First-principles data

formula, symmetry, system, theory, result, measured
GaAlBi2 intermetallic, R3m, with the lattice vectors of GaAlSb2, PBE, mean distance to the nearest neighbour 2.694 Å; mean distance from the Bi site to its 4 nearest neighbours 2.695 Å, -
lead cadmium bromide PbCdBr4, -, "two-dimensional structure, in-plane ε_xx = ε_yy = -0.5%", PBEsol, electron affinity 3.7 eV, -
yttrium scandium indium nitride YSc2InN4, I-4m2, +0.75% biaxial strain parallel to (001), PET-OMAD-S+D3(BJ) (machine-learned potential), "energy relative to the unstrained cell 1.598 meV/atom; mean in-plane stress, positive in tension 2.788 GPa", -
orthorhombic BaTiO3, -, -1% biaxial strain parallel to (001), GW (G₀W₀@PBE), computed band gap 4.0 eV, unstrained BaTiO3 (P4mm): band gap = 3.23 eV
Cs2Pt3S2Se2, Fmm2, -, PBEsol, formation energy -0.7 eV/atom, -
strontium calcium molybdenum oxide Sr2CaMoO6, Fm-3m, with the lattice vectors of Ba2CaMoO6, SCAN, computed smallest direct gap 2.428 eV, "unstrained Sr2CaMoO6 (P21/c): optical gap = 2.7 eV (at room temperature, from the onset of optical absorption)"
sodium lutetium oxide NaLuO2, R-3m, -, PBE, lattice constant a 3.349 Å; lattice constant c 16.70 Å; density 7.059 g/cm³; mean distance to the nearest neighbour 2.324 Å, "a = 3.334, c = 16.549 Å (powder XRD)"
niobium tungsten sulfide NbWS4, Cm, -, r²SCAN+rVV10, density of states within about 0.2 eV of the Fermi level 0.416 states/eV per atom, -
Hg4SbB3O10, Cm, -, HSE06@PBE, computed band gap 2.7 eV, -
Al2PAs, R3m, "-3.6% biaxial strain parallel to (11-20), zero out-of-plane strain", PBE0@PBE, computed band gap 2.3 eV, -
manganese sulfide MnS, P63/mmc, strained +3.38% in shear between [1-100] and [0001], WC, computed band gap 0.0 eV, -
K2TaBiO6, Fm-3m, -, PBE+U, computed band gap 0.0 eV, -
strontium lead tin oxide Sr2PbSnO6, Fm-3m, -, PBE, density 6.695 g/cm³; mean distance to the nearest neighbour 2.247 Å; lattice constant a 8.399 Å; mean distance from the Pb site to its 6 nearest neighbours 2.145 Å, -
B2 CuSc, Pm-3m, -, PET-OMAD-S (machine-learned potential), longitudinal speed of sound in a polycrystal 5.152 km/s; transverse speed of sound in a polycrystal 2.734 km/s; elastic Debye temperature 357.0 K, -
bismuth selenide Bi2Se3, Pnma, -, LDA, longest distance from Bi to its first shell of neighbours 3.332 Å, -
rubidium manganese vanadium oxide Rb2MnV2O8, P4bm, -, PBE+U, volume 18 Å³/atom, -